DFT results

Pd2Te, (001) surface slab, about 12 Å thick, with Ag for the outermost Pd
functional: SCAN+rVV10
theoretical band-gap energy: 0.00 eV

MoNbPt14 [No. 123], neutral platinum-site vacancy (site 3 of 5), 32-atom cell, from the pure elements
functional: r2SCAN+SOC
remark: doubtful: it includes the strain energy of another functional's geometry
energy of formation: 1.76 eV

(100) F7RbTl2 surface [No. 65], 13.8 Å film
functional: PET-MAD-S 1.6 (machine-learned potential)
surface energy: 0.36 J/m2

ordered GeS0.5Se0.5 [No. 156], substitutional chlorine impurity at the sulfur site (site 1 of 3), 1 in 12
functional: r2SCAN
theoretical largest eigenvalue gap in the neighborhood of the Fermi level: 0.277 eV
theoretical energy gap between occupied and unoccupied states: 0.000 eV
experiment: undoped GeS0.5Se0.5 (alloy, Pnma): band gap 1.38 eV (polarised absorption and photoreflectance)

CoGeNi3Si3 [No. 25], substitutional silver impurity at the nickel site (10-fold site), 1 in 12
functional: BEEF-vdW
remark: doubtful: it includes the strain energy of another functional's geometry
substitutional energy: 2.31 eV

Cu3Ge5K2O14 [No. 2], substitutional lead impurity at the germanium site (site 3 of 3), 1 in 5
functional: r2SCAN+rVV10
substitutional energy: 3.52 eV

Ni3Sr2 [No. 164]
functional: MACE-MPA-0 (machine-learned potential)
arithmetic mean of the Voigt and Reuss shear moduli: 22.08 GPa
Hill Young's modulus EH: 58.10 GPa
elastic tensor component C11: 128.3 GPa
elastic tensor component C12: 45.82 GPa
elastic tensor component C13: 15.52 GPa
elastic tensor component C33: 83.15 GPa

LiRuPb2O6 [P21/c]
functional: PBEsol+DMFT
largest local d moment surviving at long times in the paramagnet: 0.921 Bohr magnetons
largest instantaneous d-electron local moment: 1.793 Bohr magnetons

kagome-staircase Ni3O8V2, substitutional gold impurity at the nickel site (site 2 of 2), 1 in 6
functional: r2SCAN
M_tot per cell: 11 Bohr magnetons
highest spin moment of any atom: 1.652 Bohr magnetons

C3GeSi4 [No. 26], neutral germanium antisite on the silicon site (next to 2 C), 32-atom cell, from the pure elements
functional: PBEsol
energy of formation: 0.63 eV

Au2PbYb2 [No. 127], substitutional arsenic impurity at the lead site, 1 in 6
functional: r2SCAN
remark: doubtful
substitutional energy: -0.31 eV

CuFHO [No. 14], neutral fluorine-site vacancy, 32-atom cell
functional: HSE06
theoretical largest eigenvalue gap in the neighborhood of the Fermi level: 2.068 eV
theoretical energy gap between occupied and unoccupied states: 2.068 eV
M_tot per cell: 1 Bohr magnetons
highest spin moment of any atom: 0.796 Bohr magnetons

C2KPdRb [No. 156], substitutional silicon impurity at the carbon site (site 2 of 2), 1 in 12
functional: r2SCAN
lattice constant a: 5.308 Å
unit-cell parameter c: 5.408 Å
average distance from the dopant site to its nearest neighbor: 1.655 Å
relative variation of the volume per atom: 4.609 %

(10-11) α-B surface [No. 166], 8.0 Å film
functional: HSE06
electron work function: 4.80 eV
experiment: B (phase not stated): work function 4.45 eV (relatively uncertain value, thermionic emission)

Al4Cu2Fe [No. 139], substitutional silicon impurity at the aluminum site, 1 in 20
functional: r2SCAN
lattice constant a: 4.044 Å
unit-cell parameter c: 11.67 Å
average of the 11 shortest interatomic distances from the doping site: 2.630 Å
relative variation of the volume per atom: -0.569 %

Au2Pt3 [No. 164], substitutional copper impurity at the gold site, 1 in 14
functional: HSE06
electronic density of states near the Fermi level (within about 0.4 eV): 0.637 states/eV per atom

AgCuGeTe4Zn [No. 82], substitutional cadmium impurity at the silver site, 20% Cd
functional: r2SCAN
lattice constant a: 6.163 Å
unit-cell parameter c: 12.29 Å
average of the 4 shortest interatomic distances from the doping site: 2.813 Å
relative variation of the volume per atom: 1.107 %

NaAlSe2 [I4/mcm], (100) surface, 3.8 Å film
functional: r2SCAN
ionization potential: 6.18 eV

Cd6SSe2Te3 [Pmm2], As substituting for Se, 1 in 4
functional: PBEsol
remark: doubtful
M_tot per cell: 0.444 Bohr magnetons
highest spin moment of any atom: 0.118 Bohr magnetons

NbRuTa2 [No. 225], neutral tantalum-site vacancy, 32-atom cell
functional: MVS
electronic density of states near the Fermi level (within about 0.4 eV): 0.732 states/eV per atom

AlCoSi [No. 11], neutral silicon antisite on the cobalt site, 36-atom cell
functional: r2SCAN+rVV10
electronic density of states near the Fermi level (within about 0.4 eV): 0.395 states/eV per atom

(100) InPtRhSc surface [No. 119], 6.4 Å film
functional: PBEsol
electron work function: 4.06 eV

Al4Au2SiY [No. 129], neutral silicon antisite on the gold site (5-fold site), 32-atom cell, from the pure elements
functional: LDA
remark: doubtful: it includes the strain energy of another functional's geometry
energy of formation: 2.21 eV

Hf3OZr [No. 221]
functional: HSE06
bulk modulus B: 138 GPa